Task: estimate the HSE06@PBE result for HfGeSi4N8 [Pm] (uniaxial strain ∥ [010]: +1.5%).
Answer: theoretical band gap Eg 4.1 eV

Q: What does GW (G0W0 from PBEsol) give for anatase-type zirconium(IV) oxide?
A: The theoretical direct gap Eg,dir is 6.036 eV.
In the lab, ZrO2 (monoclinic, P21/c) shows a smallest direct gap of 5.3 eV (electron energy loss spectroscopy).

Task: estimate the PET-OMAD-S (machine-learned potential) result for Ti2MoCN2 [P3m1].
Answer: second-order elastic constant C44 166.9 GPa, ν_VRH 0.277, aggregate compressional wave velocity VP 8.287 km s⁻¹, speed of sound (shear waves, polycrystal) 4.606 km s⁻¹ and Debye temperature from elastic constants 717.6 K

Task: estimate the MACE-MPA-0 (machine-learned potential) result for KHgI3 (potassium triiodomercurate(II)) [Pm-3m].
Answer: volume per atom 44 Å3/atom
In the lab, KHgI3 (Pna21) shows a volume of 46.80 Å³/atom (diffraction).

Q: What does WC give for TiTaN2 [P-6m2]?
A: The density of states within about 0.2 eV of the Fermi energy is 0.429 states/eV per atom and the ⟨vF⟩ is 3.933 10⁵ m/s.

Q: What does optB88-vdW give for ordered In0.75Ga0.25Te0.5Se0.5 [P3m1] (remark: doubtful: it includes the strain energy of another functional's geometry)?
A: The enthalpy of formation is -0.4 eV atom⁻¹.

Q: What does rev-vdW-DF2 give for SnCdO2 [P4/nmm] (lattice parameters set to SnGeO2 values) (remark: doubtful)?
A: The density of states within about 0.2 eV of the Fermi energy is 0.137 states/eV per atom.

Q: What does r²SCAN give for NaI (sodium iodide) [Fm-3m] (uniaxial strain ∥ [111]: -1.5%) (remark: doubtful: differences from other cells or methods may come from unequal k-meshes, smearings or other settings)?
A: The lowest optical-branch frequency at the BZ center (negative for an imaginary mode) is 113.9 cm^-1.

Q: What does GGA-PBE give for PrNi6Ge6 [P6/mmm]?
A: The volume per atom is 14 Å3/atom.

Task: estimate the LCBOP (force field) result for a nanosheet of C (carbon) (-3% uniaxial strain along the shortest lattice vector).
Answer: lowest optical-branch frequency at the BZ center (negative for an imaginary mode) 811.0 cm^-1

Q: What does r²SCAN give for Y2AlBN4 [Cm]?
A: The a-axis length is 11.13 Å, the lattice constant b is 3.449 Å, the lattice parameter c is 6.186 Å, the crystal density is 4.269 g/cm³, the mean nearest-neighbour distance is 1.772 Å and the β (conventional cell) is 117.1 deg.

Task: estimate the SevenNet-l3i5 (machine-learned potential) result for Ga2AlAsSb2 [P3m1] ((0001) biaxial strain, ε = +1%).
Answer: volume per atom 28 Å3/atom